Calculated properties

At the DFT-HSE06 level, tetragonal Li2ZnGeTe4 (No. 121) shows a density ρ of 4.662 g/cm³, a nearest-neighbor distance averaged over all atoms of 2.640 Å, a length of lattice vector a of 6.056 Å, a c-axis length of 12.87 Å and a mean Te-site bond distance (CN = 4) of 2.679 Å.
According to DFT-r2SCAN, orthorhombic FeCo2Ni2Pt (No. 38) (Amm2 order with 71% unlike pairs) has a density ρ of 11.42 g/cm³ and a nearest-neighbor distance averaged over all atoms of 2.489 Å.
At the DFT-r2SCAN level, FeGa2 (P4/mmm) (remark: not the ground state; doubtful) shows a density ρ of 7.356 g/cm³, a nearest-neighbor distance averaged over all atoms of 2.432 Å, a length of lattice vector a of 4.076 Å, a c-axis length of 2.653 Å and a mean Fe-site bond distance (CN = 10) of 2.476 Å.
According to DFT-PBEsol, monoclinic HfZr2VN4 (No. 5) has a density ρ of 8.815 g/cm³, a nearest-neighbor distance averaged over all atoms of 2.186 Å, a length of lattice vector a of 6.300 Å, a cell length b of 12.53 Å, a c-axis length of 5.465 Å and a β angle of the conventional unit cell of 125.2 °.
At the DFT-r2SCAN level, orthorhombic IrTl2PO8 (No. 65) shows a density ρ of 8.942 g/cm³, a nearest-neighbor distance averaged over all atoms of 1.839 Å, a length of lattice vector a of 6.689 Å, a cell length b of 6.959 Å, a c-axis length of 6.063 Å and a mean P-site bond distance (CN = 6) of 1.732 Å.
According to DFT-r2SCAN, rhombohedral GeSn6C (No. 160) has a density ρ of 5.577 g/cm³, a nearest-neighbor distance averaged over all atoms of 2.582 Å, a length of lattice vector a of 4.362 Å, a c-axis length of 43.20 Å and an average distance from the Sn site to the atoms in its nearest-neighbour shell of 2.747 Å.
At the DFT-r2SCAN level, W3ReO12 (Cm) shows a density ρ of 6.998 g/cm³, a nearest-neighbor distance averaged over all atoms of 1.823 Å, a length of lattice vector a of 10.72 Å, a cell length b of 10.72 Å, a c-axis length of 3.839 Å and a β angle of the conventional unit cell of 90.05 °.
At the DFT-r2SCAN level, LiP3O8 (C2/m) shows a density ρ of 2.844 g/cm³, a nearest-neighbor distance averaged over all atoms of 1.558 Å, a length of lattice vector a of 7.545 Å, a cell length b of 4.861 Å, a c-axis length of 7.313 Å and a β angle of the conventional unit cell of 97.26 °.
At the DFT-HSE06 level, monoclinic CdBH5 (No. 15) shows a density ρ of 2.903 g/cm³, a nearest-neighbor distance averaged over all atoms of 1.402 Å, a length of lattice vector a of 6.759 Å, a cell length b of 7.384 Å, a c-axis length of 6.664 Å and a β angle of the conventional unit cell of 118.1 °.
According to DFT-PBEsol, CsNaBr2 (P4/nmm) has a density ρ of 3.492 g/cm³, a nearest-neighbor distance averaged over all atoms of 2.966 Å, a length of lattice vector a of 5.371 Å, a c-axis length of 10.41 Å and a mean Na-site bond distance (CN = 5) of 2.826 Å.
At the DFT-r2SCAN level, monoclinic Ag7Pt (No. 12) shows a density ρ of 11.64 g/cm³, a nearest-neighbor distance averaged over all atoms of 2.855 Å, a length of lattice vector a of 9.566 Å, a cell length b of 2.867 Å, a c-axis length of 10.03 Å and a β angle of the conventional unit cell of 99.83 °.
At the DFT-PBEsol level, AuCu3-type YTl3 (No. 221) shows a density ρ of 11.41 g/cm³, a nearest-neighbor distance averaged over all atoms of 3.306 Å, a length of lattice vector a of 4.675 Å and a mean Y-site bond distance (CN = 12) of 3.306 Å. Measurements on it find a = 4.68 Å (diffraction).